{"compound": "MgCu2TiO4", "space_group": "I-4", "method": "MACE-MPA-0 (machine-learned potential)", "volume [Å³/atom]": 12.6}
{"compound": "Pb2CdSn2S5", "space_group": "R-3m", "system": "+1% biaxial strain in the (0001) plane", "method": "HSE06", "volume [Å³/atom]": 24.7}
{"compound": "rhombohedral In₆AlSb₇", "space_group": "R3m", "system": "uniaxial strain ∥ [1-100]: -0.75%", "method": "BEEF-vdW", "volume [Å³/atom]": 36.3}
{"compound": "GeSe2", "space_group": "I-42d", "system": "at 2 GPa", "method": "PBEsol", "remark": "doubtful: it relaxed to a cell whose proportions differ from the given one's by over 8%", "volume [Å³/atom]": 24.2}
{"compound": "cubic LiTiPtGa", "space_group": "P-43m", "method": "TM", "volume [Å³/atom]": 14.1}
{"compound": "hexagonal CaPt₆B₂", "space_group": "P6/mmm", "system": "at p = 4.5 GPa", "method": "PBEsol", "volume [Å³/atom]": 15.7}
{"compound": "rhombohedral Y₂MnZrS₆", "space_group": "R3", "system": "biaxial ε∥ = +0.8%, (10-10) plane", "method": "HSE06", "volume [Å³/atom]": 23.1}
{"compound": "CaBi2GeO6", "space_group": "R3", "method": "SevenNet-0 (machine-learned potential)", "volume [Å³/atom]": 13.9}
{"compound": "trigonal Be₃Zn₃S₄Te₂", "space_group": "P3m1", "method": "r2SCAN", "volume [Å³/atom]": 19.7}
{"compound": "tetragonal Ti₂Zr₂O", "space_group": "P4/mmm", "system": "biaxial ε∥ = +0.8%, (110) plane", "method": "r2SCAN", "volume [Å³/atom]": 16.9}
{"compound": "trigonal ScBi₃Sb₂Te₉", "space_group": "P3m1", "method": "rev-vdW-DF2", "volume [Å³/atom]": 33.2}
{"compound": "orthorhombic ordered Mg₀.₂Cd₀.₄Hg₀.₄Te", "space_group": "Imm2", "method": "r2SCAN", "volume [Å³/atom]": 35.1}
{"compound": "CSe2", "space_group": "P42/mnm", "system": "at 6 GPa", "method": "SCAN+rVV10", "volume [Å³/atom]": 21.5}
{"compound": "hexagonal Mg₃La₃Pt₂Li", "space_group": "P-62m", "method": "PBEsol", "volume [Å³/atom]": 23.6}
{"compound": "Pt6AgAu", "space_group": "P4/mmm", "method": "PET-OMat-S (machine-learned potential)", "volume [Å³/atom]": 16.1}
{"compound": "monoclinic BiSb₃S₂Se₂Te₂", "space_group": "Pm", "system": "uniaxial strain ∥ [100]: -1.2%", "method": "rev-vdW-DF2", "volume [Å³/atom]": 28.9}
{"compound": "α-niobium dioxide", "observed": "volume = 11.71 Å³/atom (diffraction)", "method": "mBEEF", "volume [Å³/atom]": 11.7}
{"compound": "hexagonal ZrIrSb", "space_group": "P-62m", "method": "HSE06", "volume [Å³/atom]": 19.3}
{"compound": "Rh2B3", "space_group": "P63/mmc", "method": "MS-B86bl", "volume [Å³/atom]": 9.7}
{"compound": "UCo3", "space_group": "R-3m", "system": "+4.5% biaxial strain in the (0001) plane", "method": "PBEsol", "volume [Å³/atom]": 13.4}
{"compound": "orthorhombic Ag₃HfH₇", "space_group": "Fmm2", "method": "PBEsol", "volume [Å³/atom]": 8.7}
{"compound": "orthorhombic zirconium monoboride", "space_group": "Pnma", "method": "r2SCAN", "volume [Å³/atom]": 13.6}
{"compound": "tetragonal Ti₄CoCu", "space_group": "P4/mmm", "system": "biaxial ε∥ = +0.5%, (110) plane", "method": "PBEsol", "volume [Å³/atom]": 14.4}
{"compound": "trüstedtite (trinickel tetraselenide)", "system": "biaxial ε∥ = +1%, (001) plane", "observed": "unstrained Ni3Se4 (C2/m): volume = 16.79 Å³/atom (diffraction)", "method": "HSE06", "volume [Å³/atom]": 17.3}
{"compound": "tetragonal perovskite SRO", "space_group": "I4/mcm", "system": "biaxial ε∥ = +2.4%, (100) plane", "observed": "unstrained SrRuO3 (Pnma): volume = 12.08 Å³/atom (diffraction)", "method": "r2SCAN", "volume [Å³/atom]": 12.5}
{"compound": "Cr2S3Se", "space_group": "P3m1", "method": "r²SCAN+D3(BJ)", "volume [Å³/atom]": 16.9}
{"compound": "KMnBiCl6", "space_group": "P312", "system": "spins alternating (10-10) planes", "method": "PBEsol", "volume [Å³/atom]": 29.8}
{"compound": "orthorhombic Lu₂RhCuGe₄", "space_group": "Amm2", "system": "uniaxial strain ∥ [010]: -1%", "method": "PBEsol", "volume [Å³/atom]": 17.7}
{"compound": "trigonal Nb₃CoNi₂Si₃", "space_group": "P3m1", "system": "biaxial ε∥ = +0.5%, (0001) plane", "method": "PET-OMat-S (machine-learned potential)", "volume [Å³/atom]": 15.4}
{"compound": "monoclinic ScAg₃As₂O₈", "space_group": "C2/m", "system": "biaxial ε∥ = +2.4%, (100) plane", "method": "HSE06", "volume [Å³/atom]": 14.0}
{"compound": "monoclinic La₄GeAsTe₂", "space_group": "P2/m", "method": "r2SCAN", "volume [Å³/atom]": 32.4}
{"compound": "orthorhombic TiNi₅", "space_group": "Cmmm", "system": "biaxial ε∥ = +0.75%, (001) plane", "method": "PBEsol", "volume [Å³/atom]": 11.0}